Calculated properties

According to PBEsol, Sr2Cl2BrI in #160 (+3.6% biaxial strain in the (0001) plane, other dimensions held) has an electron band mass of 0.36 m0.
At the GFN1-xTB (tight binding) level, SnSi4Ge5 in #82 shows a bulk modulus B0 of 76 GPa.
According to PBEsol, KSc2AgO4 in C2/m (-1.5% uniaxial strain along [100]) has a volume per atom of 13.0 Å^3/atom.
According to MACE-MPA-0 (machine-learned potential), TiRuBi2O6 in #146 (remark: without LO-TO splitting) has a maximum zone-center phonon frequency (no LO-TO splitting) of 577 cm-1.
At the PBE level, Co4NbTa in #216 shows a DOS within ~0.2 eV of EF of 1.537 states/eV per atom.
According to PBEsol, Sn3GeSi2N8 in #6 (+3% biaxial strain in the (001) plane, other dimensions held) has a theoretical minimum direct energy gap of 1.098 eV.
At the r2SCAN level, MoFeSr4O8 in #65 shows a maximum local spin moment of 4.000 μ_B.
According to PBE, a sheet of TiTe2 (remark: doubtful) has a DOS within ~0.2 eV of EF of 0.488 states/eV per atom.
According to PET-MAD-S 1.6 (machine-learned potential), wurtzite ZnS in #186 (+2% biaxial strain in the (0001) plane) (remark: without LO-TO splitting) has a maximum zone-center phonon frequency (no LO-TO splitting) of 330 cm-1. As measured, unstrained ZnS (F-43m) has a highest zone-centre phonon of 277 cm⁻¹ (Raman scattering at room temperature).
According to rigid-ion Morse (force field), TiZr2Ba3O9 in #123 (+1% uniaxial strain along [110]) has a strain-induced change in total energy of 1.066 meV per atom and a σ (uniaxial, tension positive) of 2.405 GPa.
According to PBEsol, InAl3N4 in Cm (+1% uniaxial strain along [001]) has a theoretical bandgap of 2.17 eV.
According to MACE-MPA-0 (machine-learned potential), Hf4Sn3Ge in P-43m has an E_f of 0.63 eV/atom.
According to PBEsol, VHfCN in P4/mmm (on the lattice of TiHfCN) (remark: doubtful) has a total magnetic moment per atom of 0.01 μB per atom.
At the PBE level, InScN2 in #156 shows a volume per atom of 15.1 Å^3/atom.
According to PBE+U, SnInCuO4 in #26 has a theoretical bandgap of 0.00 eV.
At the r²SCAN+SOC level, LuTe in #194 (remark: doubtful: it includes the strain energy of another functional's geometry) shows a ΔE relative to the B1 phase of -42.54 meV per atom.